Computed values

CdSn4Se5 (space group I4/mmm, #139) was studied in HSE12s, where its V/N equals 26.7 Å³/atom.

anti-CdI2-type ditantalum carbide was studied in PBEsol, where its V/N equals 13.7 Å³/atom. Experiment gives it a volume of 13.77 Å³/atom (293 K, diffraction).

Au3Mg4 (space group I4/mmm, #139) was studied in PET-OMat-S (machine-learned potential), where its V/N equals 18.6 Å³/atom.

GeAsSe (space group Pnna, #52) was studied in r2SCAN+rVV10, where its V/N equals 25.7 Å³/atom. When it is measured, the volume is 24.94 Å³/atom (diffraction).